r2SCAN meta-GGA run on LiPt2Cu (space group Pmm2) finished: mean atomic volume = 13.6 Å3/atom
r2SCAN+rVV10 run on Cd3O(OH)4 (space group P-3m1) finished: mean atomic volume = 10.4 Å3/atom
r2SCAN+rVV10 run on tetragonal Be4 C1 Pt1 (space group P4/mmm) finished: mean atomic volume = 8.8 Å3/atom
r2SCAN meta-GGA run on GeHPO3 (space group Pc) finished: mean atomic volume = 16.2 Å3/atom
r2SCAN meta-GGA run on WC-type tantalum monoarsenide finished: mean atomic volume = 17.4 Å3/atom
r2SCAN+rVV10 run on rhombohedral K1 S1 Sc1 Se1 (space group R-3m) finished: mean atomic volume = 24.1 Å3/atom
r2SCAN meta-GGA run on tetragonal Ba2 Np1 S6 (space group I-4m2) finished: mean atomic volume = 26.6 Å3/atom
r2SCAN+rVV10 run on rocksalt silver monoiodide finished: mean atomic volume = 28.0 Å3/atom [expt.: AgI (P6mm): volume 34.45 Å³/atom (diffraction)]
r2SCAN+rVV10 run on CsTlTe (space group R3m) finished: mean atomic volume = 45.0 Å3/atom
r2SCAN+rVV10 run on hexagonal Au1 O2 Y1 (space group P6₃/mmc) finished: mean atomic volume = 16.3 Å3/atom
r2SCAN+rVV10 run on monoclinic Ba2 H1 I2 N1 (space group P2₁/c) finished: mean atomic volume = 31.7 Å3/atom
DFT-LDA run on tetragonal Pt1 Ru1 Zr4 (space group I422) finished: mean atomic volume = 19.1 Å3/atom
r2SCAN+rVV10 run on rhombohedral Cd1 K1 Te3 Y1 (space group R3m) finished: mean atomic volume = 35.0 Å3/atom
GGA-PBEsol run on tetragonal Ba2 Hg1 Sr2 (space group I4/mmm) finished: mean atomic volume = 46.4 Å3/atom
r2SCAN+rVV10 run on CsNaI2F4 (space group C2/c) finished: mean atomic volume = 23.1 Å3/atom
HSE06 hybrid DFT run on tetragonal Cu2 Mg1 Se4 Si1 (space group I-4) finished: mean atomic volume = 22.3 Å3/atom [expt.: Cu2 Mg1 Se4 Si1 (Pmn21): volume 21.98 Å³/atom (293 K, diffraction)]
r2SCAN meta-GGA run on PtUO4 (space group C2/m) finished: mean atomic volume = 15.0 Å3/atom
r2SCAN+rVV10 run on orthorhombic F1 Li2 N1 Sr1 (space group Cmcm) finished: mean atomic volume = 14.7 Å3/atom
r2SCAN+D3 run on SbClF2 (space group P21/m) finished: mean atomic volume = 20.2 Å3/atom
r2SCAN meta-GGA run on Ti2ZnAl3 (space group Cmmm) finished: mean atomic volume = 15.5 Å3/atom
GGA-PBE run on tetragonal Ag1 Rb1 Zn1 (space group P4/nmm) finished: mean atomic volume = 32.6 Å3/atom
r2SCAN+rVV10 run on monoclinic Hg3 O1 (space group C2/m), no spin finished: mean atomic volume = 20.5 Å3/atom
r2SCAN meta-GGA run on orthorhombic lanthanum gallium oxide finished: mean atomic volume = 11.8 Å3/atom [expt.: volume 11.78 Å³/atom (diffraction)]
r2SCAN+rVV10 run on KInSe2 (space group I-42d) finished: mean atomic volume = 31.5 Å3/atom [expt.: KInSe2 (C2/c): volume 31.17 Å³/atom (diffraction)]